DFT results

We ran HSE06+D3(BJ) on AlGa3O4F4 in P3m1 and found that its theoretical smallest direct gap is 5.058 eV, its hole mass (harmonic mean over directions) is 2.303 m_e, its shear modulus (Hill average) is 71.80 GPa, its Young's modulus (Hill average) is 189.4 GPa, its elastic constant C11 is 289.6 GPa and its elastic constant C12 is 187.7 GPa.
When triclinic SnGe3O4 in P1, triclinic (ε_biax = +2.25% in the (001) plane) is calculated with HSE06, the theoretical smallest direct gap is 2.314 eV.
We ran HSE06 on tetragonal SrMgO2 in P4/nmm, tetragonal (keeping the BaMgO2 lattice) and found that its theoretical smallest direct gap is 4.287 eV.
When hexagonal trimagnesium dinitride in P63/mmc, hexagonal (-2.25% biaxial strain parallel to (0001), zero out-of-plane strain) is calculated with SG4, the theoretical smallest direct gap is 1.395 eV. Experimentally, unstrained Mg3N2 (anti-bixbyite, Ia-3) has a band gap of 2.8 eV.
We ran HSE06 on orthorhombic SiGe in Fmmm, orthorhombic (under 3 GPa pressure) and found that its theoretical smallest direct gap is 0.682 eV.
When rhombohedral cesium bromodichloride in R-3m, rhombohedral is calculated with HISS, the theoretical smallest direct gap is 4.803 eV, the hole mass (harmonic mean over directions) is 2.497 m_e, the shear modulus (Hill average) is 5.24 GPa, the Young's modulus (Hill average) is 13.43 GPa, the elastic constant C11 is 17.22 GPa and the elastic constant C12 is 7.37 GPa.
When rhombohedral Cs2SnHgCl6 in R-3, rhombohedral is calculated with PBEsol, the theoretical smallest direct gap is 1.314 eV.
We ran HSE06 on tetragonal sodium metaniobate in P4mm, tetragonal and found that its theoretical smallest direct gap is 4.071 eV. In the lab, NaNbO3 (Pbcm) shows a smallest direct gap of 4.45 eV (295 K, spectroscopic ellipsometry).
We ran HISS+SOC on monoclinic BeIn2SnAs2P2 in C2, monoclinic (under 1 GPa pressure) and found that its theoretical smallest direct gap is 1.718 eV.
When AgMg2GaS4 in I-42m (on the lattice of AgCd2GaS4) is calculated with mTASK, the theoretical smallest direct gap is 3.867 eV.
When wurtzite CdSe in P63mc is calculated with PBEsol, the theoretical smallest direct gap is 0.541 eV. As measured, it has a band gap of 1.75 eV (wurtzite, 298 K).
When orthorhombic LaMoN3 in Cmcm, orthorhombic is calculated with HSE06, the theoretical smallest direct gap is 1.960 eV.
We ran B3LYP on tetragonal RbCl2F in P4/mmm, tetragonal (-0.5% [100] uniaxial strain) and found that its theoretical smallest direct gap is 4.233 eV, its energy relative to the unstrained cell is 0.056 meV/atom and its uniaxial stress, positive in tension is -0.123 GPa.
When Sc2ZnGeO6 in R3 (+1.8% shear strain between [11-20] and [1-100]) is calculated with HSE06, the theoretical smallest direct gap is 5.301 eV.
We ran GW (G0W0@PBEsol) on trigonal CdSnF6 in P312, trigonal and found that its theoretical smallest direct gap is 7.490 eV.
We ran PBEsol on In2BiSbS6 in Pmn21 (+0.75% biaxial strain in the (100) plane) and found that its theoretical smallest direct gap is 1.518 eV.
We ran SCAN on TlInSeI6 in I-4 and found that its theoretical smallest direct gap is 1.432 eV.
We ran PBEsol on tetragonal Mg2CdZnO4 in P-4m2, tetragonal (under 4 GPa pressure) and found that its theoretical smallest direct gap is 1.366 eV.
When trigonal BaSrCa2O2Se2 in P3m1, trigonal is calculated with HSE06, the theoretical smallest direct gap is 3.625 eV.
When rhombohedral magnesium telluride in R-3m, rhombohedral (+2% [11-20] uniaxial strain) is calculated with vdW-DF, the theoretical smallest direct gap is 2.334 eV. When unstrained MgTe (F-43m) is measured, the band gap is 3.6 eV.
We ran HSE06 on Cs2MoO2S2 in C2/c (-1.2% biaxial strain in the (001) plane) and found that its theoretical smallest direct gap is 3.321 eV.
When tetragonal In2AlP2As in I-4m2, tetragonal (ε_biax = +0.8% in the (001) plane) is calculated with PBEsol, the theoretical smallest direct gap is 0.843 eV.
When orthorhombic In2Al2AsSb3 in Pmm2, orthorhombic is calculated with PBE0, the theoretical smallest direct gap is 1.535 eV.
We ran GW (G0W0@HSE06) on CsZnBiF6 in P312 (-1.5% biaxial strain in the (10-10) plane) and found that its theoretical smallest direct gap is 8.170 eV.
We ran PBEsol on ZrSnO4 in P21/c and found that its theoretical smallest direct gap is 2.583 eV.
When trigonal Mg2SeTe in P3m1, trigonal is calculated with HSE06, the theoretical smallest direct gap is 2.627 eV.
We ran DD-RSH-CAM on rhombohedral HgZn3S3Se in R3m, rhombohedral and found that its theoretical smallest direct gap is 2.494 eV.
We ran r2SCAN+D3(BJ)-ATM on monoclinic Mg2SnGeO6 in C2/m, monoclinic and found that its theoretical smallest direct gap is 3.202 eV.
We ran vdW-DF-cx on CdGa4P4Se in R3m and found that its theoretical smallest direct gap is 1.099 eV.
We ran B1WC on monoclinic TlCl2Br in Cm, monoclinic (under 4.5 GPa pressure) and found that its theoretical smallest direct gap is 2.868 eV.
When tetragonal GaAl4As4P in I-4m2, tetragonal is calculated with M08-SO, the theoretical smallest direct gap is 3.921 eV.
We ran HISS on RbLiZnS2 in C2/c and found that its theoretical smallest direct gap is 4.320 eV.